Calculated properties

At the DFT-r2SCAN level, MgCdSi2Sb4 [I-4] shows a density of 4.664 g/cm³, a mean distance to the nearest neighbour of 2.649 Å, a lattice constant a of 6.365 Å, a lattice constant c of 11.95 Å and a mean distance from Sb to its 4 nearest neighbours of 2.705 Å.

According to DFT-HSE06, Ca1 N6 [Fddd] has a density of 2.190 g/cm³, a mean distance to the nearest neighbour of 1.362 Å, a lattice constant a of 5.923 Å, a lattice constant b of 11.09 Å, a lattice constant c of 11.47 Å and a mean distance from Ca to its 8 nearest neighbours of 2.587 Å. In the lab, it shows a density of 2.2 g/cm³ and a = 5.954, b = 11.036, c = 11.331 Å (single crystal, single-crystal X-ray diffraction, on the paper's own axes).